We ran r2SCAN+D3(BJ)-ATM on Li2O (space group Pnma) (-2.4% biaxial strain in the (001) plane) and found that its static relative permittivity is 10.6. In experiments on unstrained Li2O (Fm-3m), the static permittivity is 6 (at 7-15 GHz, before irradiation, microwave cavity perturbation).
When IrAlO4 (space group I41md, no. 109) is calculated with PBEsol, the E_form is -1.78 eV per atom.
We ran PBEsol on Be2Zn3Se4Te (space group R3m) (-3% biaxial strain in the (11-20) plane) (remark: without LO-TO splitting) and found that its highest-frequency Γ mode without LO–TO splitting is 570 cm^-1.
When SC16 GaAs (space group Pa-3) is calculated with GFN1-xTB (tight binding), the relative energy vs. the sphalerite-type polymorph is 95.34 meV atom⁻¹.
We ran PET-OMAD-S (machine-learned potential) on HfIrCu2 (space group P4/mmm) and found that its elastic modulus C44 is 80.50 GPa, its Poisson's ratio (Voigt–Reuss–Hill average) is 0.322, its longitudinal wave speed cL in a polycrystal is 4.381 km s⁻¹, its isotropic aggregate VS is 2.245 km s⁻¹ and its θD^el is 308.9 K.
We ran HSE06 on Ba2TlSbO6 (space group I4/m, no. 87) and found that its V/N is 14.8 Å³ per atom.
When Na2ZnHfSeS3 (space group Cm, no. 8) is calculated with PBEsol, the lowest zone-center optical phonon frequency (negative if imaginary) is 59.02 cm^-1, the average high-frequency dielectric constant is 4.511 and the directionally averaged long-wavelength refractive index is 2.124.
We ran LDA on CeZrPd2Sb2 (space group P-3m1, no. 164) (remark: not the ground state) and found that its calculated electronic band gap is 0.00 eV.
We ran PET-OMAD-S (machine-learned potential) on Al3B3P4As2 (space group P3m1, no. 156) and found that its K0 is 99 GPa.
We ran PBEsol0+SOC on AgPb2Br5 (space group C2/c, no. 15) (at 1 GPa) and found that its calculated electronic band gap is 3.01 eV.
When Ba2ZrTiSe6 (space group Fm-3m, no. 225) is calculated with BLYP (remark: without LO-TO splitting), the highest-frequency Γ mode without LO–TO splitting is 243 cm^-1.
When Nb4Ir4Ga2BiSb (space group I-4, no. 82) is calculated with MACE-MPA-0 (machine-learned potential), the K0 is 159 GPa.
We ran HSE06 on IrCoGeSi (space group Pmn21, no. 31) and found that its E_form is -0.39 eV per atom.
When Ba3SiO (space group Imma, no. 74) (at 6 GPa) is calculated with PBEsol (remark: without LO-TO splitting), the highest-frequency Γ mode without LO–TO splitting is 369 cm^-1.
We ran HSE06 on Ba2STe (space group R-3m, no. 166) (on the lattice of Pb2STe) and found that its calculated direct band gap is 1.935 eV.
When AuCu2 (space group Immm, no. 71) is calculated with r2SCAN (remark: doubtful: two programs disagree under PBEsol), the ρ is 13.21 g/cm3 and the unit-cell parameter c is 8.325 Å.
We ran r2SCAN on C40 TaSi2 and found that its DOS within ~0.2 eV of EF is 0.306 states/eV per atom.
When Si7C (space group P-4m2, no. 115) (-2.4% biaxial strain in the (110) plane) is calculated with PET-OMAD-S (machine-learned potential), the κl,avg (300 K) is 32.38 W/(m K), the lattice thermal conductivity perpendicular to the c axis at room temperature is 37.12 W/(m K), the lattice contribution to the c-axis thermal conductivity at room temperature is 22.90 W/(m K) and the κl,avg (300 K, no isotope scattering) is 33.23 W/(m K).
We ran HSE06 on W4MoC4 (space group I4/m, no. 87) (on the lattice of Ta4MoC4) and found that its calculated electronic band gap is 0.00 eV.
When Ga2Al3P4As (space group Imm2, no. 44) (-1.2% biaxial strain in the (010) plane) is calculated with SevenNet-0 (machine-learned potential), the V/N is 21.1 Å³ per atom.
We ran r2SCAN on In4AsPSb2 (space group Cm, no. 8) and found that its E_form is -0.28 eV per atom.
We ran TASK on Li3CeBi2 (space group P-3m1, no. 164) and found that its net spin moment is 0.17 Bohr magnetons per atom.
We ran r2SCAN+D3(BJ)-ATM on beta-Al2TiO5 (+1.5% biaxial strain in the (100) plane, other dimensions held) and found that its average high-frequency dielectric constant is 3.866 and its directionally averaged long-wavelength refractive index is 1.966. Experimentally, unstrained Al2TiO5 (orthorhombic, Cmcm) has a refractive index of 2.04 (at 589 nm, greatest principal value).
We ran r2SCAN+D4 on BaMg2P2O8 (space group P-3, no. 147) and found that its lowest zone-center optical phonon frequency (negative if imaginary) is 66.67 cm^-1, its average high-frequency dielectric constant is 2.376, its directionally averaged long-wavelength refractive index is 1.542 and its optical birefringence (extraordinary minus ordinary) is 0.003.
We ran HSE06 on NaSr2AcTe3Se (space group Pm, no. 6) and found that its mean bond length at the Te site for 6-fold coordination is 3.302 Å and its mean bond length at the Se site for 6-fold coordination is 3.227 Å.
We ran r2SCAN on Ag3As (space group Pm-3m, no. 221) and found that its E_form is 0.31 eV per atom.
We ran OFR2 on In4Al2PSb5 (space group P3m1, no. 156) and found that its E_form is -0.16 eV per atom.
When K2CdO2 (space group I4/mmm, no. 139) is calculated with r2SCAN+rVV10, the V/N is 20.8 Å³ per atom. When K2CdO2 (Pbcn) is measured, the volume is 19.20 Å³/atom (diffraction).
We ran r2SCAN on Hf2NS (space group P63/mmc, no. 194) and found that its V/N is 14.4 Å³ per atom.
When Ti3Se2S4 (space group C2/m, no. 12) is calculated with r2SCAN, the DOS within ~0.2 eV of EF is 0.109 states/eV per atom.
We ran PET-OMAD-S (machine-learned potential) on BaCaLa2Au (space group P4/mmm, no. 123) (remark: without LO-TO splitting) and found that its highest-frequency Γ mode without LO–TO splitting is 187 cm^-1.
We ran PBEsol on Cd3Se2Te (space group P3m1, no. 156) (+3% biaxial strain in the (0001) plane) (remark: without LO-TO splitting) and found that its highest-frequency Γ mode without LO–TO splitting is 187 cm^-1.